Computed values

When RhCo3Ag3Au [P-4m2, tetragonal] is calculated with r2SCAN (remark: doubtful: it relaxed to a cell whose proportions differ from the given one's by over 8%), the calculated band gap E_g is 0.0 eV.
We ran PBEsol on KPbBr3 [Pnma] and found that its volume per atom is 33 A^3/atom.
When Bi2O2Te [I4/mmm] is calculated with MN12-SX, the calculated direct gap E_g,dir is 1.768 eV.
We ran r2SCAN on MoCoGe [Pnma, orthorhombic] and found that its ΔH_f is -0.1 eV per atom.
We ran PBEsol+D3 on carbon disulfide [P42/mnm, tetragonal] and found that its electron band mass is 0.97 mₑ.
When PInO3 [Pnma, orthorhombic] is calculated with HSE06, the calculated band gap E_g is 3.1 eV.
When Mg2PbHg2Te5 [R3m, rhombohedral] is calculated with r2SCAN0, the calculated band gap E_g is 1.6 eV.
We ran EV93 on InGa3Al4N8 [P3m1, trigonal] (uniaxial strain ∥ [0001]: +2.25%) and found that its electron band mass is 0.32 mₑ.
We ran HSE06 on Ru2Ni2Cu2AlGa [P4mm, tetragonal] (remark: doubtful: it includes the strain energy of another functional's geometry) and found that its ΔH_f is -0.1 eV per atom.
When Hf2Co3Ni4 [C2/m, monoclinic] ((010) biaxial strain, ε = -2.4%) is calculated with r2SCAN, the volume per atom is 12 A^3/atom.
When zinc orthotitanate [P4322, tetragonal] ((001) biaxial strain, ε = +1.5%) is calculated with r2SCAN, the volume per atom is 11 A^3/atom. Experiment gives unstrained Zn2TiO4 (P4322) a volume of 10.81 Å³/atom (diffraction).
When MnRh2SO8 [P2/m] is calculated with OFR2 (remark: doubtful: it includes the strain energy of another functional's geometry), the ΔH_f is -1.0 eV per atom.
When ZrSnS2Se2 [Cm, monoclinic] is calculated with PBEsol, the ΔH_f is -0.9 eV per atom.
When Ga2AlN2P [Imm2, orthorhombic] ((010) biaxial strain, ε = +1%) is calculated with PET-MAD-S 1.6 (machine-learned potential), the volume per atom is 14 A^3/atom.
When Rb2K2MgP2 [R-3m, rhombohedral] (at the lattice parameters of Rb2K2CdP2) is calculated with HSE06, the calculated direct gap E_g,dir is 1.319 eV.
We ran PBEsol on Ag3HfF7 [Cm, monoclinic] (uniaxial strain ∥ [100]: +1.2%) and found that its volume per atom is 14 A^3/atom.
We ran MACE-MPA-0 (machine-learned potential) on ordered Hf0.5Zr0.5Cr2 [P-3m1, trigonal] and found that its ΔH_f is -0.1 eV per atom.
We ran PET-OMAD-S (machine-learned potential) on Ga5Al2As4Bi3 [R3m, rhombohedral] and found that its ΔH_f is -0.1 eV per atom.
We ran GAM on ScInSeTe2 [R3m] (remark: doubtful: it includes the strain energy of another functional's geometry) and found that its energy per atom referenced to the R-3m-ordered phase with 0% unlike pairs is 3.668 meV per atom.
We ran HSE06 on PuRh3 [Pm-3m, cubic] ((111) biaxial strain, ε = +1.2%) (remark: doubtful: the cells may be in different spin or electronic states, so their differences needn't come from the stated change) and found that its DOS within ~0.2 eV of E_F is 0.840 states/eV per atom, its mean magnitude of the group velocity on the Fermi surface is 3.917 10⁵ m/s, its ΔE vs. the undeformed cell is -73.16 meV per atom and its average in-plane stress (σ_xx + σ_yy)/2 (tensile > 0) is 5.220 GPa.
We ran DD-r2SCANH on In2TaPO8 [Cmmm, orthorhombic] (at 6 gigapascals) and found that its calculated band gap E_g is 3.6 eV.
We ran r2SCAN on BaRu2Ga5 [Immm, orthorhombic] and found that its maximum first-shell bond length around gallium is 3.235 Å.
We ran r2SCAN+rVV10 on NbHf2Se2Te4 [P3m1, trigonal] and found that its DOS within ~0.2 eV of E_F is 0.546 states/eV per atom.
When Zn3HgSe4 [Pmm2] is calculated with Stillinger-Weber (force field), the wavenumber of the lowest-lying optical phonon at the Brillouin zone centre (negative if imaginary) is 57.08 cm-1.